DFT results

With MS0, we obtain for AlBi2FeO6 (space group P4/mmm, no. 123) (remark: doubtful) a reflectivity R(λ = 589 nm) of 31.81 %, a RI at 589 nm of 3.513, an optical extinction coefficient at a wavelength of 589 nm of 0.489, a RI at 193 nm of 2.157 and an optical extinction coefficient at a wavelength of 193 nm of 2.022.

Experiment gives CrSe (P63/mmc) a volume of 17.69 Å³/atom (diffraction). With PBEsol, we obtain for chromium(II) selenide (space group P63/mmc, no. 194) an atomic volume of 17 A^3/atom.

With HSE06, we obtain for MgIn2Se2Te2 (space group C2) a heat of formation of -0.7 eV/atom.

With r2SCAN, we obtain for Ag7Bi3 (space group C2/m) a density of 10.77 g/cm3, an average distance from each atom to its closest neighbor of 2.994 Å, an a-axis lattice constant of 15.83 Å, a lattice parameter b of 4.370 Å, a cell parameter along the c axis of 6.306 Å and a conventional unit cell angle β of 102.4 degrees.

Calculations on InLaSbSe4Tl (space group P2/m, no. 10) with r²SCAN0 yield a theoretical smallest direct gap of 1.921 eV.

Calculations on AgAuCoIn (space group I-4m2, no. 119) (under an applied pressure of 3 GPa) with AM05 yield a DOS within ~0.4 eV of EF of 0.802 states/eV per atom and a max. atomic spin moment ms of 1.123 μB.

With HSE06, we obtain for anhydrous copper nitroprusside (C5CuFeN6O) a strong-absorption edge at α = 10 × 10⁴ cm⁻¹ of 4.341 eV, a reflectivity R(λ = 589 nm) of 5.927 %, a RI at 589 nm of 1.644, an optical extinction coefficient at a wavelength of 589 nm of 0.000, a RI at 193 nm of 2.036 and an optical extinction coefficient at a wavelength of 193 nm of 0.222.

With PBEsol, we obtain for iron monosilicide (space group Pm-3m, no. 221) an atomic volume of 10 A^3/atom.

Calculations on Cs3K2P2Rb (space group P3m1, no. 156) with HSEsol yield a theoretical smallest direct gap of 0.802 eV.

With HSEsol+SOC, we obtain for CaAg6Sb2 (space group P4/mmm) an atomic volume of 21 A^3/atom.

With r2SCAN, we obtain for CoGeMo (space group P63mc, no. 186) (under an applied pressure of 6 GPa) a density of 9.615 g/cm3, an average distance from each atom to its closest neighbor of 2.418 Å and a smallest separation between any molybdenum atom and another atom of 2.524 Å.

With r²SCAN+SOC, we obtain for Co2P2Sm (space group I4/mmm, no. 139) (+1.6% [001] uniaxial strain, lateral dimensions fixed) a total magnetic moment per atom of 1.4 Bohr magnetons per atom.

With BEEF-vdW, we obtain for Mg7Zn (space group P-6m2, no. 187) (-1% strain applied along the [1-100] axis) a strain energy of 0.427 meV atom⁻¹ and a uniaxial normal stress (compression negative) of -0.664 GPa.

Calculations on WCoNi6 (space group Fmmm) with PET-OMat-S (machine-learned potential) yield a Hill-averaged shear modulus GH of 92.34 GPa, a modulus of elasticity (Hill average) of 242.1 GPa, a ν (Hill average) of 0.311, an aggregate compressional wave velocity VP of 5.553 km s⁻¹, a transverse acoustic velocity vT in polycrystalline form of 2.910 km s⁻¹ and an elastic-constant Debye temperature TD of 431.5 K.

With MACE-MPA-0 (machine-learned potential), we obtain for Ni7Ta (space group P-6m2, no. 187) an atomic volume of 12 A^3/atom.

With r2SCAN, we obtain for C5Si3TiV (space group P3m1, no. 156) a density of 3.639 g/cm3, an average distance from each atom to its closest neighbor of 1.905 Å, an a-axis lattice constant of 3.137 Å, a cell parameter along the c axis of 13.02 Å and a ⟨dNN⟩ (V site, 4-fold coordination) of 1.944 Å.

With SevenNet-l3i5+D3(BJ) (machine-learned potential), we obtain for S4Se2TiZr2 (space group P3m1, no. 156) (+1% strain applied along the [11-20] axis) an atomic volume of 22 A^3/atom.

With r2SCAN, we obtain for half-Heusler NiSbSc a theoretical smallest direct gap of 1.307 eV.

With PBEsol, we obtain for Ir2AgPt3Ni2Al8 (space group Amm2) a theoretical bandgap of 0.0 eV.

Calculations on Ca2CN2H2 (space group P-3m1) with PET-OMat-S (machine-learned potential) yield a heat of formation of -0.8 eV/atom.

With Stillinger-Weber (force field), we obtain for Hg8SeTe7 (space group Pmm2, no. 25) a lowest zone-centre optic mode frequency (negative when imaginary) of 35.91 1/cm.

Calculations on BiInS3Sb2Te3 (space group Pm, no. 6) with HSE06+BSE yield a median optical transition energy of 2.409 eV.

With TM, we obtain for GeSi2TaW2 (space group Amm2, no. 38) a DOS within ~0.2 eV of EF of 0.543 states/eV per atom.

Calculations on CdHgS2 (space group R3m, no. 160) with rev-vdW-DF2 yield an atomic volume of 26 A^3/atom.

Calculations on IrMn4Ta5 (space group P4/mmm, no. 123) (+2.4% strain applied along the [110] axis) with PBEsol yield a DOS within ~0.2 eV of EF of 0.671 states/eV per atom, a strain energy of 5.754 meV atom⁻¹ and a uniaxial normal stress (compression negative) of 5.238 GPa.

Calculations on Al4InP2Sb3 (space group Imm2, no. 44) (+1.5% [001] uniaxial strain, lateral dimensions fixed) with r2SCAN yield a theoretical smallest direct gap of 1.092 eV.

With PBEsol, we obtain for L12 MnPt3 (space group Pm-3m, no. 221) (noncollinear tetrahedral spin configuration) (remark: doubtful) an E − E(FM start) of 51.10 meV per Mn atom.

With SevenNet-l3i5 (machine-learned potential), we obtain for Ga4InIrLa (space group P4/mmm, no. 123) a bulk modulus B0 of 82 GPa.

With r2SCAN, we obtain for Cu3TiZr2 (space group P4/mmm, no. 123) a DOS within ~0.2 eV of EF of 0.628 states/eV per atom, a near-EF spin polarization of 5.86 % and a max. atomic spin moment ms of 0.662 μB.

Calculations on YbSbO4 (space group I41/amd) with HSE06 yield an elastic stiffness coefficient c33 of 303.6 GPa, an elastic stiffness coefficient c44 of 60.47 GPa, a ν (Hill average) of 0.332, an aggregate compressional wave velocity VP of 5.530 km s⁻¹, a transverse acoustic velocity vT in polycrystalline form of 2.774 km s⁻¹ and an elastic-constant Debye temperature TD of 384.0 K.

With r2SCAN, we obtain for Ga2Mn2Y (space group P4/nmm, no. 129) (remark: doubtful: it includes the strain energy of another functional's geometry) a heat of formation of -0.3 eV/atom.

Calculations on S4Se6Sn3Zr2 (space group P3m1, no. 156) with LDA (remark: doubtful: it includes the strain energy of another functional's geometry) yield a heat of formation of -0.9 eV/atom.